First-principles data

InGa2N2As [P3m1] by r²SCAN → cell parameter a 3.567 Å, unit cell dimension c 8.847 Å, theoretical density 6.083 g cm⁻³, mean distance to the closest neighbouring atom 2.041 Å, shortest bond length from N to its first coordination sphere 1.928 Å, longest N bond length in the first coordination shell 2.179 Å
RbLiSnCl6 [P312, No. 149] by r²SCAN → cell parameter a 6.528 Å, unit cell dimension c 7.352 Å, theoretical density 2.594 g cm⁻³, mean distance to the closest neighbouring atom 2.560 Å, shortest bond length from Sn to its first coordination sphere 2.454 Å, longest Sn bond length in the first coordination shell 2.454 Å
CsTiO6Cl [P312, No. 149] by r²SCAN → cell parameter a 4.898 Å, unit cell dimension c 6.688 Å, theoretical density 3.731 g cm⁻³, mean distance to the closest neighbouring atom 1.855 Å, shortest bond length from Cl to its first coordination sphere 1.674 Å, longest Cl bond length in the first coordination shell 1.674 Å
MgZrF6 (magnesium hexafluorozirconate) [Fm-3m, No. 225] by HSE06 → cell parameter a 7.986 Å, theoretical density 2.993 g cm⁻³, mean distance to the closest neighbouring atom 1.987 Å
In [I4/mmm], +0.8% uniaxial strain along [110] by r²SCAN → cell parameter a 3.219 Å, unit cell dimension c 5.085 Å, theoretical density 7.236 g cm⁻³, mean distance to the closest neighbouring atom 3.219 Å, shortest bond length from In to its first coordination sphere 3.219 Å, longest In bond length in the first coordination shell 3.420 Å [lab value: unstrained In (face-centred tetragonal, I4/mmm): a = 4.594 Å (face-centred tetragonal cell), density 7.31 g/cm³ (293 K)]
MgCd3STe3 [P3m1, No. 156] by HSE06 → cell parameter a 4.492 Å, unit cell dimension c 14.70 Å, theoretical density 5.019 g cm⁻³, mean distance to the closest neighbouring atom 2.715 Å
V2B3 [Cmcm, No. 63], +1% [100] uniaxial strain by r²SCAN → cell parameter a 3.052 Å, lattice constant b 18.31 Å, unit cell dimension c 2.964 Å, theoretical density 5.386 g cm⁻³, mean distance to the closest neighbouring atom 1.939 Å, shortest bond length from V to its first coordination sphere 2.208 Å [lab value: V2B3 (Cmcm): a = 3.06, b = 18.429, c = 2.984 Å (diffraction, on the paper's own axes)]
TaRu2Pt [C2/m, No. 12] by r²SCAN → cell parameter a 5.538 Å, lattice constant b 5.540 Å, unit cell dimension c 3.845 Å, theoretical density 16.28 g cm⁻³, mean distance to the closest neighbouring atom 2.744 Å, Ta–neighbour distance averaged over the 12 closest atoms 2.753 Å
MoSi2-type Au2Al, -1% (001) biaxial strain by r²SCAN → cell parameter a 3.311 Å, unit cell dimension c 8.899 Å, theoretical density 14.33 g cm⁻³, mean distance to the closest neighbouring atom 2.718 Å, shortest bond length from Al to its first coordination sphere 2.718 Å, longest Al bond length in the first coordination shell 3.311 Å
SbS2 [C2/m, No. 12], +0.5% (001) biaxial strain by r2SCAN+D3(BJ) → cell parameter a 13.74 Å, lattice constant b 3.943 Å, unit cell dimension c 5.487 Å, theoretical density 4.401 g cm⁻³, mean distance to the closest neighbouring atom 2.319 Å, shortest bond length from S to its first coordination sphere 2.062 Å
MgCd3SeTe3 [Amm2, No. 38] by HSE06 → cell parameter a 4.558 Å, lattice constant b 9.100 Å, unit cell dimension c 12.84 Å, theoretical density 5.137 g cm⁻³, mean distance to the closest neighbouring atom 2.732 Å, Te–neighbour distance averaged over the 4 closest atoms 2.813 Å
Ti2TaAl3 [Pmmm, No. 47] by PBEsol → cell parameter a 2.811 Å, lattice constant b 4.055 Å, unit cell dimension c 8.399 Å, theoretical density 6.204 g cm⁻³, mean distance to the closest neighbouring atom 2.791 Å
Y3Pd2Zn [P4/mmm] by r²SCAN → cell parameter a 3.542 Å, unit cell dimension c 10.41 Å, theoretical density 6.931 g cm⁻³, mean distance to the closest neighbouring atom 3.037 Å
Rh4Co [C2/m, No. 12] by PBEsol → cell parameter a 4.593 Å, lattice constant b 2.647 Å, unit cell dimension c 10.80 Å, theoretical density 12.02 g cm⁻³, mean distance to the closest neighbouring atom 2.589 Å, Co–neighbour distance averaged over the 12 closest atoms 2.601 Å
CsAlSe3 [Cc, No. 9], +1.6% (001) biaxial strain by HSE06 (remark: doubtful: two programs disagree under PBEsol) → cell parameter a 8.497 Å, unit cell dimension c 6.806 Å, shortest bond length from Cs to its first coordination sphere 3.739 Å, longest Cs bond length in the first coordination shell 4.160 Å
r-boron nitride [R3m, No. 160], -1% [11-20] uniaxial strain by r2SCAN+rVV10 → cell parameter a 2.500 Å, unit cell dimension c 9.677 Å, theoretical density 2.375 g cm⁻³, mean distance to the closest neighbouring atom 1.436 Å, shortest bond length from N to its first coordination sphere 1.436 Å, longest N bond length in the first coordination shell 1.444 Å [lab value: unstrained BN (r-BN, R3m): a = 2.504, c = 10 Å (298 K, X-ray structural analysis); unstrained BN (rhombohedral, R3m): density 2.25 g/cm³]